Calculated properties

With revTPSS, we obtain for Mg5MnS6 (C2/m) a largest spin moment on one atom of 4.316 μB. With PET-OMat-S (machine-learned potential), we obtain for Ag₃IrSr₄ (R3̄m, No. 166) a formation energy of -0.23 eV/atom. With vdW-DF-cx, we obtain for Ta (Fm-3m) a density of states within about 0.2 eV of the Fermi level of 1.195 states/eV per atom and a mean Fermi velocity of 5.780 10⁵ m/s. With DFT-PBEsol, we obtain for Pt3CuNiAl3 (I4mm) (+2% biaxial strain in the (100) plane) a density of states within about 0.4 eV of the Fermi level of 0.471 states/eV per atom, an energy relative to the unstrained cell of 8.269 meV/atom and a mean in-plane stress, positive in tension of 5.219 GPa. Calculations on Pb2TeSe (P4/mmm) with EV93 yield a density of states within about 0.2 eV of the Fermi level of 0.645 states/eV per atom. With DFT-r2SCAN, we obtain for AuCu₃Pd (Cm, No. 8) a shortest distance from Au to its first shell of neighbours of 2.609 Å and a longest distance from Au to its first shell of neighbours of 2.754 Å. Calculations on SrLi₂GeSe₄ (I4̄2m, No. 121) (at 2 GPa) with DFT-HSE06 yield a change in volume of -4.910 %. Calculations on ordered Sn₀.₅Ge₀.₁₂₅Si₀.₃₇₅ (P3m1, No. 156) with WC yield a density of states within about 0.2 eV of the Fermi level of 0.260 states/eV per atom. Experiment gives unstrained Si3N4 (cubic spinel, Fd-3m) a band gap of 4.8 eV (powder, soft X-ray absorption and emission spectroscopy). With DFT-HSE06, we obtain for cubic Si₃N₄ (+1.6% uniaxial strain along [110], other dimensions held) a calculated band gap of 4.53 eV. With DFT-PBEsol, we obtain for FeCaTeO₆ (P312, No. 149) (spins parallel) a volume of 12.3 Å³/atom. Calculations on RuFe2ZnC (P4/mmm) (+1.2% uniaxial strain along [001]) with DFT-PBEsol yield a volume of 11.3 Å³/atom. With DFT-PBEsol, we obtain for CuTmGe (P6₃mc, No. 186) a density of states within about 0.2 eV of the Fermi level of 2.840 states/eV per atom, a spin polarisation near the Fermi level of -85.12 % and a largest spin moment on one atom of 1.460 μB. With DFT-PBEsol, we obtain for PbCdO₃ (R3̄, No. 148) (on the lattice of CdSnO3) a calculated band gap of 0.00 eV. Calculations on CoMg₂As₂O₈ (P1̄, No. 2) with DFT-HSE06 yield a largest spin moment on one atom of 2.718 μB. In the lab, unstrained SnZnSb2 (I-42d) shows a band gap of 0.4 eV. Calculations on SnZnSb₂ (I4̄2d, No. 122) (-3% biaxial strain in the (110) plane) with DFT-PBEsol yield a calculated band gap of 0.00 eV. With DFT-r2SCAN, we obtain for ZrPd6Ga (Cmmm) (Cmmm order) a density of 10.80 g/cm³, a mean distance to the nearest neighbour of 2.728 Å, a lattice constant a of 5.599 Å, a lattice constant b of 16.85 Å and a lattice constant c of 7.821 Å. Calculations on Be4RuGe (F-43m) with DFT-r2SCAN yield a density of 6.095 g/cm³, a mean distance to the nearest neighbour of 2.281 Å, a lattice constant a of 6.114 Å and a mean distance from the Ru site to its 16 nearest neighbours of 2.562 Å. Calculations on Ga₂RuNiZr₈ (P422, No. 89) with DFT-HSE06 yield a formation energy of -0.41 eV/atom. Calculations on Cu₄Ni₅Co (P4/mmm, No. 123) with DFT-PBEsol yield a net magnetic moment of 0.30 μB/atom. With PET-OMAD-S (machine-learned potential), we obtain for Ru₆Pd (R3̄m, No. 166) an elastic constant C44 of 134.1 GPa, a Poisson's ratio (Hill average) of 0.269, a longitudinal speed of sound in a polycrystal of 6.411 km/s, a transverse speed of sound in a polycrystal of 3.603 km/s and an elastic Debye temperature of 500.9 K. Calculations on CdCu₂O₄ (I4₁/a, No. 88) with vdW-DF-cx yield a formation energy of -0.79 eV/atom. With DFT-PBEsol, we obtain for HfCu (Pm3̄m, No. 221) a bulk modulus of 142 GPa. With DFT-r2SCAN, we obtain for MoVF₆ (R3̄, No. 148) a volume of 13.1 Å³/atom. With DFT-HSE06, we obtain for Mn₈Ge (I4/mmm, No. 139) (+0.8% biaxial strain in the (001) plane) a calculated band gap of 0.00 eV. With DFT-r2SCAN, we obtain for MgV2O5 (Cmcm) (remark: doubtful) a hole mass (harmonic mean over directions) of 5.483 m_e. With DFT-HSE06, we obtain for NbTa₄CrB₆ (P2/m, No. 10) a volume of 11.5 Å³/atom. Calculations on GaB2As2Sb (Imm2) (+1% biaxial strain in the (100) plane, other dimensions held) with DFT-PBEsol yield a density of states within about 0.2 eV of the Fermi level of 0.196 states/eV per atom, an energy relative to the unstrained cell of 2.816 meV/atom and a mean in-plane stress, positive in tension of 2.502 GPa. Calculations on ordered Sr₀.₅Ca₀.₅RuO₃ (C2/m, No. 12) with SevenNet-0 (machine-learned potential) yield a bulk modulus of 137 GPa. Calculations on Mo₃SiC (Cmcm, No. 63) (on the lattice of Ta3SiC) with rVV10 yield a density of states within about 0.2 eV of the Fermi level of 0.786 states/eV per atom. Calculations on Hf₃Cd₂O₈ (C2/m, No. 12) with DFT-r2SCAN yield a mean electron effective mass of 0.42 m_e. With rVV10, we obtain for Y₃C (R3̄m, No. 166) a density of states within about 0.2 eV of the Fermi level of 1.157 states/eV per atom and a mean Fermi velocity of 1.824 10⁵ m/s. Calculations on Nb2CSe2 (R-3m) with BEEF-vdW yield a density of states within about 0.2 eV of the Fermi level of 0.226 states/eV per atom.